DFT results

## monoclinic ordered In₀.₇₅Ga₀.₂₅Se₀.₅S₀.₅ (Cm), neutral In vacancy (next to 1 Ga, 1 S and 2 Se), 24-atom cell, from the pure elements
HSE06+D3(BJ) results
remark: doubtful: it includes the strain energy of another functional's geometry
E_form: 3.61 eV

## rhombohedral ordered Ga₀.₄Al₀.₆P₀.₂As₀.₈ (R3m), Zn substituting for Al (site 2 of 3), 1 in 21
vdW-DF-cx results
remark: doubtful: it includes the strain energy of another functional's geometry
substitution energy: 1.25 eV

## B2 IrAl (Pm-3m), Mo substituting for Al, 1 in 16
r2SCAN meta-GGA results
DOS within ~0.4 eV of EF: 0.400 states/eV per atom
DOS spin polarization near EF: 22.85 %
net spin magnetisation per cell: 2.904 μ_B
largest atomic spin magnetic moment: 1.618 μ_B

## orthorhombic Au₃In₅Sb (Imm2), (010) surface, 20.9 Å film
GGA-PBEsol results
DOS within ~0.2 eV of EF: 0.384 states/eV per atom

## D022 MoNi₃, neutral Mo antisite on the Ni site (site 1 of 2), 36-atom cell, Mo-rich
r2SCAN meta-GGA results
E_form: 0.79 eV

## trigonal BaInGe (P3m1), (112̄0) surface, 9.1 Å film
HSE06 hybrid DFT results
computed band gap Eg: 0.00 eV

## Sc2SbS (Pnma), (001) surface, 13.1 Å film
vdW-DF-cx results
E_vac − EF: 1.56 eV

## hexagonal Hf₃Ta₂Ge₃ (P6₃/mcm), neutral Ne at an interstitial site, 32-atom cell
DFT-LDA results
DOS within ~0.4 eV of EF: 0.524 states/eV per atom

## NaPbIrH6 (F-43m)
GW (G₀W₀@PBE) results
computed band gap Eg: 3.03 eV

## Fr2TaOCl5 (I4mm), (100) surface, 10.6 Å film
HISS results
computed minimum direct band gap: 4.683 eV

## orthorhombic CrPt₅ (Cmmm), (010) surface, 17.5 Å film
PET-OMat-S (machine-learned potential) results
surface energy per unit area: 1.74 J m-2

## orthorhombic IrPTe (Pca2₁), (010) surface, 18.2 Å film
HSE06 hybrid DFT results
avg. NN distance rNN: 2.398 Å
height difference between the highest and lowest nuclei in the film: 16.65 Å
separation of the closest pair of atoms: 2.267 Å

## Ba2CaRuFe2O9 (P-3m1)
r2SCAN meta-GGA results
remark: doubtful: the cell and its end members may not have kept one structure
alloy formation enthalpy from the P3̄m1 parent compounds Ba₃RuFe₂O₉ and Ca₃RuFe₂O₉: 13.03 meV atom⁻¹

## tetragonal Nb₂WSi₂ (P4/mbm)
r2SCAN meta-GGA results
DOS within ~0.4 eV of EF: 0.541 states/eV per atom
shear modulus (VRH average): 134.5 GPa
polycrystalline Young's modulus (Hill): 336.6 GPa
elastic stiffness constant C11: 416.7 GPa
elastic stiffness constant C12: 150.3 GPa
elastic stiffness constant C13: 151.5 GPa

## monoclinic Sn₂Si₅C (Pm)
GGA-PBEsol results
average volume per atom: 20.3 Å³ per atom

## cotunnite-type manganous fluoride (Pnma)
PBEsol+DMFT results
remark: not the ground state
largest screened d-shell local moment in the paramagnetic phase: 4.928 μ_B
largest equal-time local magnetic moment of any d shell: 4.935 μ_B

## tetragonal tungstia (P4/nmm)
r2SCAN meta-GGA results
unit cell dimension a: 5.301 Å
unit-cell edge length c: 3.969 Å
measured: a = 5.303, c = 3.935 Å (diffraction)

## MnCo2Ni5 (Fmm2)
WC results
DOS within ~0.4 eV of EF: 1.111 states/eV per atom
DOS spin polarization near EF: -53.87 %
largest atomic spin magnetic moment: 3.291 μ_B

## tetragonal SrFeRhP₂ (I4̄m2)
HSE06 hybrid DFT results
DOS within ~0.4 eV of EF: 0.270 states/eV per atom
shear modulus (VRH average): 59.22 GPa
polycrystalline Young's modulus (Hill): 147.9 GPa
elastic stiffness constant C11: 245.0 GPa
elastic stiffness constant C12: 71.04 GPa
elastic stiffness constant C13: 54.16 GPa

## monoclinic Ga₃Al₂N₃SbAs (Cm)
GGA-PBEsol results
ΔHf: -0.34 eV/atom

## triclinic ordered NaInAs₀.₇₅P₀.₂₅ (P1)
GGA-PBEsol results
remark: doubtful
one-third of the trace of the high-frequency dielectric tensor: 12.43
zero-frequency electronic refractive index (directional average): 3.526

## NiAs-type IrSb, (112̄0) surface, 10.0 Å film
GGA-PBEsol results
surface energy per unit area: 1.27 J m-2

## orthorhombic ordered Hg₀.₂₅Zn₀.₂₅Cd₀.₅S (Amm2)
WC results
bulk elastic modulus: 71 GPa

## monoclinic La₂CoAg (P2₁/m), (010) surface, 8.9 Å film
PET-OMat-S (machine-learned potential) results
surface energy per unit area: 0.57 J m-2